Crystal  Symmetry  Case  Method  Remark  Result  observed
ZrMn2GeO6  R3, no. 146  -  MACE-MPA-0 (machine-learned potential)  -  G_VRH 68.53 GPa; polycrystalline Young's modulus (Hill) 180.9 GPa; second-order elastic constant C11 302.4 GPa; second-order elastic constant C12 148.6 GPa; second-order elastic constant C13 115.0 GPa; second-order elastic constant C33 196.9 GPa  -
Mg4As2Se  P4/mmm, no. 123  -  MACE-MPA-0 (machine-learned potential)  -  G_VRH 24.12 GPa; polycrystalline Young's modulus (Hill) 62.37 GPa; second-order elastic constant C11 92.29 GPa; second-order elastic constant C12 25.70 GPa; second-order elastic constant C13 25.18 GPa; second-order elastic constant C33 117.3 GPa  -
FeNb4S8  F-43m, no. 216  -  PET-OMat-S (machine-learned potential)  -  G_VRH 15.51 GPa; polycrystalline Young's modulus (Hill) 43.70 GPa; second-order elastic constant C11 89.06 GPa; second-order elastic constant C12 74.78 GPa; second-order elastic constant C44 25.91 GPa; Poisson's ratio ν_H in the Hill approximation 0.408  -
NbZrPb2O6  P4/mmm, no. 123  -  SevenNet-0 (machine-learned potential)  -  G_VRH 58.41 GPa; polycrystalline Young's modulus (Hill) 156.2 GPa; second-order elastic constant C11 232.7 GPa; second-order elastic constant C12 150.8 GPa; second-order elastic constant C13 96.05 GPa; second-order elastic constant C33 291.3 GPa  -
AlGa2Sc3N6  Cm, no. 8  -  SevenNet-l3i5+D3(BJ) (machine-learned potential)  -  G_VRH 114.0 GPa; polycrystalline Young's modulus (Hill) 288.9 GPa  -
LuIn3  Pm-3m  -  MACE-MPA-0 (machine-learned potential)  -  G_VRH 28.79 GPa; polycrystalline Young's modulus (Hill) 73.61 GPa; second-order elastic constant C11 84.07 GPa; second-order elastic constant C12 40.95 GPa; second-order elastic constant C44 34.95 GPa; Poisson's ratio ν_H in the Hill approximation 0.278  -
In2GaAl2P5  R3m  -  GFN1-xTB (tight binding)  -  G_VRH 31.59 GPa; polycrystalline Young's modulus (Hill) 82.30 GPa; second-order elastic constant C11 116.2 GPa; second-order elastic constant C12 48.78 GPa; second-order elastic constant C13 41.67 GPa; second-order elastic constant C33 129.1 GPa  -
VHfN2  P-3m1, no. 164  -  PET-OMat-S (machine-learned potential)  -  G_VRH 134.0 GPa; polycrystalline Young's modulus (Hill) 337.4 GPa; second-order elastic constant C11 378.0 GPa; second-order elastic constant C12 69.68 GPa; second-order elastic constant C13 197.9 GPa; second-order elastic constant C33 515.9 GPa  -
Ga3AlSb4  P-4m2  -  PET-MAD-S 1.6 (machine-learned potential)  -  G_VRH 27.53 GPa; polycrystalline Young's modulus (Hill) 69.63 GPa; second-order elastic constant C11 91.44 GPa; second-order elastic constant C12 19.14 GPa; second-order elastic constant C13 37.22 GPa; second-order elastic constant C33 74.01 GPa  -
Al6P5As  P3m1, no. 156  -  MACE-MPA-0 (machine-learned potential)  -  G_VRH 42.71 GPa; polycrystalline Young's modulus (Hill) 111.3 GPa; second-order elastic constant C11 162.2 GPa; second-order elastic constant C12 65.61 GPa; second-order elastic constant C13 54.70 GPa; second-order elastic constant C33 174.8 GPa  -
AlGa2AsSb2  P3m1, no. 156  -  GGA-PBEsol  doubtful  G_VRH 27.89 GPa; polycrystalline Young's modulus (Hill) 71.76 GPa; second-order elastic constant C11 93.00 GPa; second-order elastic constant C12 44.08 GPa; second-order elastic constant C13 29.27 GPa; second-order elastic constant C33 113.2 GPa  -
Sb2SSeI2  P21/m, no. 11  -  PET-MAD-S 1.6+D3(BJ) (machine-learned potential)  -  G_VRH 10.62 GPa; polycrystalline Young's modulus (Hill) 27.12 GPa; Poisson's ratio ν_H in the Hill approximation 0.276  -
GaIn3Se3S  P3m1, no. 156  -  PET-OMat-S+D3(BJ) (machine-learned potential)  -  G_VRH 15.46 GPa; polycrystalline Young's modulus (Hill) 39.47 GPa; second-order elastic constant C11 71.53 GPa; second-order elastic constant C12 23.27 GPa; second-order elastic constant C13 12.04 GPa; second-order elastic constant C33 41.07 GPa  -
rhombohedral potassium niobate  R3m, no. 160  -  r²SCAN  -  G_VRH 46.71 GPa; polycrystalline Young's modulus (Hill) 124.7 GPa; second-order elastic constant C11 237.8 GPa; second-order elastic constant C12 88.44 GPa; second-order elastic constant C13 62.72 GPa; second-order elastic constant C33 233.7 GPa  -
AlScInN3  P21, no. 4  -  PET-OMat-S+D3(BJ) (machine-learned potential)  -  G_VRH 62.55 GPa; polycrystalline Young's modulus (Hill) 165.1 GPa; Poisson's ratio ν_H in the Hill approximation 0.320; polycrystalline P-wave velocity 7.019 km/s; v_t (polycrystal) 3.615 km/s; elastic Debye temperature θ_D 509.6 K  -
Hg5S2Se2Te  I-4m2  -  Stillinger-Weber (force field)  -  G_VRH 18.29 GPa; polycrystalline Young's modulus (Hill) 49.31 GPa; second-order elastic constant C11 76.96 GPa; second-order elastic constant C12 37.41 GPa; second-order elastic constant C13 46.07 GPa; second-order elastic constant C33 74.38 GPa  -
Al6NbTa  C2/m, no. 12  C2/m order with 83% unlike pairs  MACE-MPA-0 (machine-learned potential)  -  G_VRH 116.7 GPa; polycrystalline Young's modulus (Hill) 281.9 GPa; highest phonon frequency at q = 0 for the cell used in the calculation 376.0 cm⁻¹; total energy minus that of the C2/m configuration in which 50% of pairs are unlike 0.025 meV per atom  -
La2Se2HI  Pmm2, no. 25  -  MACE-MPA-0+D3(BJ) (machine-learned potential)  -  G_VRH 24.04 GPa; polycrystalline Young's modulus (Hill) 61.37 GPa  -
SnCu2Ni  Pmmn, no. 59  -  PET-OMat-S (machine-learned potential)  -  G_VRH 40.24 GPa; polycrystalline Young's modulus (Hill) 109.1 GPa; Poisson's ratio ν_H in the Hill approximation 0.356; polycrystalline P-wave velocity 4.431 km/s; v_t (polycrystal) 2.097 km/s; elastic Debye temperature θ_D 292.8 K  -
HgMg3STe3  P3m1, no. 156  -  PET-OMat-S (machine-learned potential)  -  G_VRH 12.80 GPa; polycrystalline Young's modulus (Hill) 34.41 GPa; second-order elastic constant C11 54.79 GPa; second-order elastic constant C12 30.07 GPa; second-order elastic constant C13 26.19 GPa; second-order elastic constant C33 57.17 GPa  -
MgGeN2  P3m1  -  DFT-LDA  -  G_VRH 78.48 GPa; polycrystalline Young's modulus (Hill) 199.3 GPa; second-order elastic constant C11 266.9 GPa; second-order elastic constant C12 100.2 GPa; second-order elastic constant C13 65.36 GPa; second-order elastic constant C33 302.1 GPa  -
lithium bismuthate  R-3c, no. 167  -  SevenNet-0 (machine-learned potential)  -  G_VRH 51.39 GPa; polycrystalline Young's modulus (Hill) 131.3 GPa; second-order elastic constant C11 178.2 GPa; second-order elastic constant C12 73.46 GPa; second-order elastic constant C13 66.37 GPa; second-order elastic constant C33 129.6 GPa  -
Pb4Te3Se  R3m, no. 160  -  GGA-PBEsol  -  G_VRH 22.37 GPa; polycrystalline Young's modulus (Hill) 56.25 GPa; second-order elastic constant C11 70.22 GPa; second-order elastic constant C12 19.83 GPa; second-order elastic constant C13 29.36 GPa  -
ScGdF6  P-3m1, no. 164  -  SevenNet-l3i5+D3(BJ) (machine-learned potential)  -  G_VRH 40.62 GPa; polycrystalline Young's modulus (Hill) 106.5 GPa; second-order elastic constant C11 154.0 GPa; second-order elastic constant C12 71.06 GPa; second-order elastic constant C13 25.16 GPa; second-order elastic constant C33 314.1 GPa  -
iron(II) fluoride  P42/mnm, no. 136  -  GGA-PBEsol  not the ground state; doubtful: differences from other cells or methods may come from unequal k-meshes, smearings or other settings  G_VRH 35.64 GPa; polycrystalline Young's modulus (Hill) 96.69 GPa; second-order elastic constant C11 163.5 GPa; second-order elastic constant C12 131.4 GPa; second-order elastic constant C13 89.19 GPa; second-order elastic constant C33 114.6 GPa  C11 = 121.1 GPa (298 K), C12 = 98.7 GPa (at 1.5 K), C13 = 93 GPa (at 1.5 K), C33 = 173.2 GPa (298 K)
MoTi5C6  C2/m, no. 12  -  GFN1-xTB (tight binding)  -  G_VRH 136.9 GPa; polycrystalline Young's modulus (Hill) 348.0 GPa; Poisson's ratio ν_H in the Hill approximation 0.271; polycrystalline P-wave velocity 8.718 km/s; v_t (polycrystal) 4.888 km/s; elastic Debye temperature θ_D 755.9 K  -
RuGa2  P4/mmm, no. 123  -  SevenNet-l3i5 (machine-learned potential)  -  G_VRH 44.53 GPa; polycrystalline Young's modulus (Hill) 120.1 GPa; second-order elastic constant C11 228.7 GPa; second-order elastic constant C12 44.55 GPa; second-order elastic constant C13 104.9 GPa; second-order elastic constant C33 241.2 GPa  -
Ge2SSe  R-3m  -  rev-vdW-DF2  -  G_VRH 46.93 GPa; polycrystalline Young's modulus (Hill) 112.8 GPa; E − E(Amm2) -14.10 meV per atom; Poisson's ratio ν_H in the Hill approximation 0.202; polycrystalline P-wave velocity 4.987 km/s; v_t (polycrystal) 3.049 km/s  -
C3Si  P-4m2, no. 115  -  SevenNet-0 (machine-learned potential)  doubtful: it relaxed to a cell whose proportions differ from the given one's by over 8%  G_VRH 212.1 GPa; polycrystalline Young's modulus (Hill) 513.4 GPa; second-order elastic constant C11 621.9 GPa; second-order elastic constant C12 22.47 GPa; second-order elastic constant C13 209.3 GPa; second-order elastic constant C33 546.1 GPa  -
InTlN2  Cm, no. 8  -  DFT-LDA  doubtful  G_VRH 46.21 GPa; polycrystalline Young's modulus (Hill) 123.7 GPa; Poisson's ratio ν_H in the Hill approximation 0.338; polycrystalline P-wave velocity 4.608 km/s; v_t (polycrystal) 2.280 km/s; elastic Debye temperature θ_D 301.1 K  -
V3HfO8  Cmmm, no. 65  -  PET-OMat-S (machine-learned potential)  -  G_VRH 108.2 GPa; polycrystalline Young's modulus (Hill) 279.0 GPa  -
Fe2Ba3O6  I4/mmm, no. 139  -  PET-OMat-S (machine-learned potential)  -  G_VRH 44.99 GPa; polycrystalline Young's modulus (Hill) 116.0 GPa; second-order elastic constant C11 139.2 GPa; second-order elastic constant C12 94.44 GPa; second-order elastic constant C13 51.62 GPa; second-order elastic constant C33 152.4 GPa  -